DFT results

Crystal; Space group; Case; Functional; Result; experimental value
YScIn2N4; Cmmm; -; hybrid DFT (HSE06); "lattice constant a 6.599 Å; lattice constant b 9.351 Å; lattice constant c 3.299 Å; density 6.844 g/cm³; mean distance to the nearest neighbour 2.307 Å"; -
Sc2SiGeSe6; R3; (0001)-plane biaxial strain: -4.5%; r2SCAN+D3(BJ); "lattice constant a 6.232 Å; lattice constant c 20.47 Å; density 4.808 g/cm³; mean distance to the nearest neighbour 2.369 Å; shortest distance from Sc to its first shell of neighbours 2.684 Å; longest distance from Sc to its first shell of neighbours 2.717 Å"; -
tetragonal barium dioxide; -; (110)-plane biaxial strain: -3%; hybrid DFT (HSE06); "lattice constant a 3.787 Å; lattice constant c 6.653 Å; density 5.901 g/cm³; mean distance to the nearest neighbour 1.838 Å; shortest distance from Ba to its first shell of neighbours 2.597 Å; longest distance from Ba to its first shell of neighbours 2.840 Å"; "unstrained BaO2 (C11, tetragonal, I4/mmm): a = 3.816, c = 6.851 Å; unstrained BaO2 (tetragonal, I4/mmm): density = 5.43 g/cm³"
SnGeSi; P3m1; -; DFT (r2SCAN); "lattice constant a 4.173 Å; lattice constant c 10.23 Å; density 4.723 g/cm³; mean distance to the nearest neighbour 2.495 Å"; -
LaPdZn2Si; Imm2; -; DFT (r2SCAN); "lattice constant a 4.265 Å; lattice constant b 4.336 Å; lattice constant c 10.17 Å; density 7.133 g/cm³; mean distance to the nearest neighbour 2.615 Å"; -
Li2GeSe3; Imm2; (001)-plane biaxial strain: +1%; hybrid DFT (HSE06); "lattice constant a 3.947 Å; lattice constant b 12.24 Å; lattice constant c 5.912 Å; density 3.761 g/cm³; mean distance to the nearest neighbour 2.399 Å; shortest distance from Se to its first shell of neighbours 2.305 Å"; -
magnesium telluride (MgTe); R3m; -; hybrid DFT (HSE06); "lattice constant a 7.923 Å; lattice constant b 4.575 Å; lattice constant c 11.48 Å; density 3.736 g/cm³; mean distance to the nearest neighbour 2.798 Å; mean distance from Mg to its 4 nearest neighbours 2.799 Å"; MgTe (phase not stated): density = 3.86 g/cm³ (hexagonal)
Ga4Se3S; P6_3mc; (0001)-plane biaxial strain: -1.2%; r2SCAN+D3(BJ); "lattice constant a 3.667 Å; lattice constant c 32.12 Å; density 4.863 g/cm³; mean distance to the nearest neighbour 2.410 Å; shortest distance from Ga to its first shell of neighbours 2.354 Å; longest distance from Ga to its first shell of neighbours 2.432 Å"; -
Cs2PbCl2At2; I4/mmm; pressure: 1.5 GPa; DFT (r2SCAN); "lattice constant a 5.600 Å; lattice constant c 18.77 Å; density 5.439 g/cm³; mean distance to the nearest neighbour 3.173 Å; shortest distance from Cs to its first shell of neighbours 3.655 Å; longest distance from Cs to its first shell of neighbours 4.061 Å"; -
Ga3Al2Bi5; I-4m2; -; DFT (r2SCAN); "lattice constant a 4.505 Å; lattice constant c 31.70 Å; density 6.751 g/cm³; mean distance to the nearest neighbour 2.753 Å"; -
wurtzite-stannite Cu2HgSiS4; -; -; DFT (r2SCAN); "lattice constant a 7.610 Å; lattice constant b 6.447 Å; lattice constant c 6.266 Å; density 5.229 g/cm³; mean distance to the nearest neighbour 2.232 Å; mean distance from Si to its 4 nearest neighbours 2.147 Å"; a = 7.592, b = 6.484, c = 6.269 Å (cell quoted from ICSD entry 627928, on the paper's own axes), density = 5.218 g/cm³ (wurtz-stannite, 300 K, X-ray)
InGaSTe; Pm; (001)-plane biaxial strain: +1%; DFT-PBEsol; "lattice constant a 4.849 Å; lattice constant b 4.094 Å; lattice constant c 10.56 Å; density 5.457 g/cm³; mean distance to the nearest neighbour 2.533 Å; shortest distance from S to its first shell of neighbours 2.331 Å"; -